SevenNet-l3i5 (machine-learned potential) gives MoRu$_2$Ni in P-6m2, No. 187 (at a pressure of 4.5 GPa) an average volume per atom of 13.5 Å³ per atom. SevenNet-0 (machine-learned potential) gives SrZn$_2$N$_2$ in P-3m1, No. 164 an average volume per atom of 13.8 Å³ per atom. PBEsol predicts that GaAl$_3$AsSb$_3$ in R3m, No. 160 (-3% axial strain in the [1-100] direction) has an average volume per atom of 27.0 Å³ per atom. SevenNet-l3i5 (machine-learned potential) predicts that CaBeZn$_2$O$_4$ in I-42m, No. 121 has an average volume per atom of 11.3 Å³ per atom. GFN1-xTB (tight binding) predicts that Sn$_3$SiGe$_4$ in Pmm2, No. 25 (at a pressure of 1.5 GPa) has an average volume per atom of 26.4 Å³ per atom. Experimentally, C (R-3m) at ambient pressure has a volume of 8.74 Å³/atom (diffraction). r2SCAN+rVV10 predicts that rhombohedral graphite (C) in R-3m (at 1 GPa) has an average volume per atom of 8.5 Å³ per atom. When InP (F-43m) is measured, the volume is 25.03 Å³/atom (diffraction). r2SCAN predicts that indium phosphide in P4$_2$/mnm, No. 136 has an average volume per atom of 27.1 Å³ per atom. PBEsol gives La3AlS6 in P3m1 an average volume per atom of 23.6 Å³ per atom. AM05 gives CaTi$_2$Ga$_4$ in I4/mmm, No. 139 an average volume per atom of 17.3 Å³ per atom. In experiments on YSF (P63/mmc), the volume is 19.88 Å³/atom (diffraction). PBEsol gives yttrium fluorosulfide in Pnma, No. 62 an average volume per atom of 20.0 Å³ per atom. BEEF-vdW predicts that Rb$_2$AlF$_6$ in P-3m1, No. 164 has an average volume per atom of 17.3 Å³ per atom. PBEsol gives SrRu$_2$S$_4$O$_2$ in C2, No. 5 (-2% biaxial strain parallel to (001)) an average volume per atom of 18.0 Å³ per atom. HISS gives BaB$_2$PbO$_6$ in R-3, No. 148 an average volume per atom of 13.4 Å³ per atom. r2SCAN predicts that Al$_3$GaO$_6$ in Pc, No. 7 (-2% axial strain in the [010] direction) has an average volume per atom of 8.5 Å³ per atom. HSE06+D3(BJ) predicts that MgAcGeBr in R-3m, No. 166 has an average volume per atom of 29.4 Å³ per atom. PBEsol gives K$_2$LiAlH$_6$ in Fm-3m, No. 225 (at a pressure of 1.5 GPa) an average volume per atom of 10.9 Å³ per atom. GAM predicts that HfRhNiCu in Pmmm (-0.8% biaxial strain in the (001) plane) has an average volume per atom of 14.3 Å³ per atom. r2SCAN+D3(BJ) predicts that ZrPt$_2$S$_6$ in C2/m, No. 12 has an average volume per atom of 20.5 Å³ per atom. r2SCAN predicts that Cu6InSb in P-6m2 has an average volume per atom of 14.1 Å³ per atom. HSE06 gives HfTiO in P3m1, No. 156 an average volume per atom of 13.7 Å³ per atom. PET-MAD-S 1.6 (machine-learned potential) gives TiMoCu in P4/nmm, No. 129 (+0.75% biaxial strain parallel to (100)) an average volume per atom of 14.6 Å³ per atom. GAM gives CaS3 in Aea2 (-1.5% biaxial strain in the (001) plane) an average volume per atom of 23.3 Å³ per atom. MACE-MPA-0+D3(BJ) (machine-learned potential) predicts that In$_2$Ga$_5$Sb$_7$ in R3m, No. 160 has an average volume per atom of 30.4 Å³ per atom. HSE06 predicts that TiCuB in Cmcm, No. 63 (-0.75% biaxial strain parallel to (001)) has an average volume per atom of 10.7 Å³ per atom. PET-MAD-S 1.6 (machine-learned potential) gives Rb2CaMgF6 in Fm-3m an average volume per atom of 15.3 Å³ per atom. MS1 gives TaRhRu$_2$ in I-4m2, No. 119 an average volume per atom of 14.4 Å³ per atom. Stillinger-Weber (force field) gives Cd$_4$HgTe$_5$ in Imm2, No. 44 an average volume per atom of 33.9 Å³ per atom. r2SCAN+D3(BJ) gives Rb2NaRhI4Br2 in C2/m an average volume per atom of 36.2 Å³ per atom. vdW-DF2 gives HgBe3S3Se in R3m (+2% uniaxial strain along [11-20]) an average volume per atom of 19.1 Å³ per atom. PBEsol gives BaCaAuGa in R3m an average volume per atom of 32.7 Å³ per atom. r2SCAN gives ScHfIr$_2$ in Fm-3m, No. 225 an average volume per atom of 17.1 Å³ per atom. PBEsol gives In3GaSb2As2 in P3m1 an average volume per atom of 29.9 Å³ per atom.